Simulation summary

LiAgSe in F-43m, #216, in the LiAgS lattice by DFT-PBEsol → isotropic Poisson ratio (VRH) 0.415, speed of sound (longitudinal, polycrystalline) 4.296 km s⁻¹, transverse sound velocity v_t of the polycrystalline aggregate 1.636 km s⁻¹, Debye temperature from elastic constants 214.5 K
HfSi2N4 in Cc, #9, uniaxially strained by -3.6% along [100] by DFT-PBE → calculated E_g 1.92 eV
ZrCd2 in Fd-3m, #227, in the ZrZn2 lattice by DFT-PBEsol → bulk elastic modulus 289 GPa
ScBiAl2O6 in P4/mmm, #123 by MACE-MPA-0 (machine-learned potential) → E_form -2.57 eV per atom
NbSnReWS8 in Pmm2, #25 by DFT-PBE (remark: doubtful: it includes the strain energy of another functional's geometry) → E_form -0.49 eV per atom
TiZrCN in P4/mmm, #123, uniaxially strained by +1.5% along [100] by SevenNet-0 (machine-learned potential) → strain-induced change in total energy 2.449 meV/atom, σ_uniaxial (tensile > 0) 4.553 GPa
AlN, uniaxially strained by -2.25% along [11-20] by PET-OMat-S (machine-learned potential) → strain-induced change in total energy 5.693 meV/atom, σ_uniaxial (tensile > 0) -7.667 GPa
Cs2RbI3 in I4/mmm, -1.5% uniaxial strain along [001] by DFT-PBEsol (remark: without LO-TO splitting) → highest Γ-point phonon frequency 78 cm⁻¹
AuO2F6 in P-1, at 8 GPa by r²SCAN+rVV10 (remark: doubtful: the average over energy may be far from the value at the Fermi level itself, and can even change the other way) → N(E) within ~0.2 eV of E_F 0.643 states/eV per atom
Sc2GeSi in Amm2, #38 by DFT-PBEsol → atomic volume 18.1 Å3/atom
Ag in I4/mmm, #139 by DFT-r2SCAN → N(E) within ~0.2 eV of E_F 0.259 states/eV per atom, average electron speed at the Fermi level 14.82 10⁵ m/s
WS2 in P63/mmc, -2.4% uniaxial strain along [11-20] by GW (G₀W₀@PBE) (remark: doubtful: the step to a band edge, which was taken from another method's bands, may not hold here) → calculated E_g 1.32 eV; vs measured: unstrained WS2 (2H, P63/mmc): band gap 1.3 eV (bulk)
GaBAsP in R3m, #160 by DFT (LDA) → atomic volume 16.4 Å3/atom
MgCo6Si4Ge2 in P3m1, -1% biaxial strain in the (0001) plane by DFT-r2SCAN → N(E) within ~0.4 eV of E_F 0.426 states/eV per atom, strain-induced change in total energy 3.086 meV/atom, average in-plane stress (σ_xx + σ_yy)/2 (tensile > 0) -4.176 GPa
TlAlPAs in P3m1, #156 by DFT-PBE → atomic volume 26.1 Å3/atom
InGaSSe, ultrathin sheet, +1.2% in-plane uniaxial strain perpendicular to the shortest lattice vector by DFT-r2SCAN → electron affinity (EA) 4.58 eV
B2 NiAl in Pm-3m, at 8 GPa by PET-OMat-S (machine-learned potential) → atomic volume 11.5 Å3/atom; vs measured: NiAl (Pm-3m) at ambient pressure: volume 11.96 Å³/atom (diffraction)
W2P in I4_1/amd, #141 by DFT-PBE → atomic volume 15.8 Å3/atom
AgBeSb in P6_3mc, #186 by PET-MAD-S 1.6 (machine-learned potential) (remark: without LO-TO splitting) → highest Γ-point phonon frequency 432 cm⁻¹
SnGePb3 in R3m, #160 by PET-OMat-S (machine-learned potential) → atomic volume 38.1 Å3/atom
Zr2Si2SO7 in Cm, #8 by SevenNet-l3i5 (machine-learned potential) → softest optical mode frequency at q = 0 (negative if unstable) 85.44 cm⁻¹
Ca2Cd6SiGe in P4mm, #99, -2.4% strain along the [001] axis, no transverse cell relaxation by MACE-MPA-0 (machine-learned potential) → strain-induced change in total energy 3.123 meV/atom, σ_uniaxial (tensile > 0) -1.733 GPa
ScBi2GaO6 in R-3, #148 by DFT-PBEsol → Debye temperature from elastic constants 402.1 K
Cd3ZnSe4 in Cm, #8 by MACE-MPA-0 (machine-learned potential) → E_form -0.65 eV per atom
wurtzite LiBr by GW (G₀W₀@PBE) → calculated smallest direct gap 7.353 eV; vs measured: LiBr (NaCl structure, Fm-3m): band gap 7.6 eV
Nb5Si3 in P63/mcm by DFT-r2SCAN (remark: doubtful: the average over energy may be far from the value at the Fermi level itself, and can even change the other way) → N(E) within ~0.4 eV of E_F 0.642 states/eV per atom
WMoTe4 in P-6m2, #187 by rev-vdW-DF2 → CBM effective mass 0.46 mₑ
Ni3Al4 in C2/m, #12, uniaxially strained by -1.6% along [100] by DFT-PBEsol → calculated E_g 0.00 eV
SnSSe in C2/m, #12 by PET-OMat-S (machine-learned potential) (remark: doubtful: it includes the strain energy of another functional's geometry) → E_form -0.34 eV per atom
PbTe in P6_3/mmc, #194, ε_biax = -4.5% in the (0001) plane by CHGNet 0.3.0 (machine-learned potential) → strain-induced change in total energy 16.24 meV/atom, average in-plane stress (σ_xx + σ_yy)/2 (tensile > 0) -1.619 GPa
FeCoAl2 in Fm-3m, #225 by EAM (force field) → bulk elastic modulus 122 GPa
inverse Heusler Mn2CoGe, uniaxially strained by +0.5% along [001] by DFT (LDA) → N(E) within ~0.2 eV of E_F 0.853 states/eV per atom, average electron speed at the Fermi level 1.263 10⁵ m/s, spin polarization ratio near the Fermi energy 92.64 %, maximum site-projected spin moment 2.467 μB, strain-induced change in total energy 0.107 meV/atom, σ_uniaxial (tensile > 0) 0.639 GPa